First-principles data

| Compound | Space group | Method | Maximum fraction of atoms other than O and H dissolved or released as gas at pH 14 between 0.6 and 1.5 V [%] | V(O-containing solid products)/V(parent) at maximum ΔG<sub>pbx</sub> over 0.6 to 1.5 V, pH 14 | Maximum Pourbaix decomposition energy at pH 14 from 0.6 to 1.5 V [eV atom⁻¹] |
|---|---|---|---|---|---|
| monoclinic Ca<sub>2</sub>Mn<sub>3</sub>O<sub>8</sub> | C2/m, #12 | a Pourbaix diagram (r2SCAN+U, with tabulated energies of ions and oxides) | 100 | 0.00 | 0.10 |
| cubic Li<sub>2</sub>NiMn<sub>3</sub>O<sub>8</sub> | P4<sub>3</sub>32, #212 | a Pourbaix diagram (r2SCAN+U, with tabulated energies of ions and oxides) | 75 | 0.20 | 0.11 |